Calculated properties

formula; symmetry; experimental value; method; cell volume per atom [Å^3/atom]
Ta₂MoZnGa; Pmc2₁, no. 26; -; DFT (r2SCAN); 15.8
Zn₃Al₂Te₆; R3, no. 146; -; PET-OMat-S (machine-learned potential); 31.2
Pb₂GeTe₂Se; C2/c, no. 15; -; DFT-PBEsol; 29.0
Au4Ag2Cd3; C2/m; -; HISS; 18.3
TlCdInBr₆; P312, no. 149; -; DFT-PBEsol; 33.7
Cs3ScF6; Fm-3m; -; DFT (LDA); 20.7
In6HgTe4; P-1; -; DFT (r2SCAN); 31.3
Ca₄Cu₂S₅O; C2/m, no. 12; -; DFT (r2SCAN); 19.4
FrLi2As; Pmmn; -; PET-MAD-S 1.6 (machine-learned potential); 27.6
TiV₃Pd₈; C2/m, no. 12; -; SevenNet-0 (machine-learned potential); 14.9
Mg₄AlSn; P4/mmm, no. 123; -; DFT (r2SCAN); 24.9
HfNiGe₂; Pmn2₁, no. 31; -; MACE-MPA-0 (machine-learned potential); 16.2
Li2ThBr6; P-31m; -; r2SCAN+D3(BJ); 29.4
Ti2NbMo3; Amm2; -; DFT-PBEsol; 15.8
Ag₈SbAs₂; C2/m, no. 12; -; PET-MAD-S 1.6 (machine-learned potential); 19.7
PtSn₂; P2₁/c, no. 14; PtSn2 (Fm-3m): volume = 22.25 Å³/atom (diffraction); DFT (r2SCAN); 23.3
Pd₃RhNi₄As₂P₂; I4mm, no. 107; -; PET-OMat-S (machine-learned potential); 13.4
Mg₂AgGaSe₃S; Cm, no. 8; -; DFT-PBEsol; 24.3
V₈Mo₄Cr; C2/m, no. 12; -; DFT-PBEsol; 13.5
SnSb₂TeSe₃; P1, no. 1; -; rev-vdW-DF2; 28.6
Pt₆Pd₅Ga; Immm, no. 71; -; DFT (r2SCAN); 15.0
ordered Hf₀.₅Zr₀.₅Cl₂Br₂; P2, no. 3; -; PET-MAD-S 1.6+D3(BJ) (machine-learned potential); 30.1
Pt3Zn2; P4/mmm; -; MACE-MPA-0 (machine-learned potential); 14.8
Pt5HgAl2; Cmmm; -; PET-OMAD-S (machine-learned potential); 15.1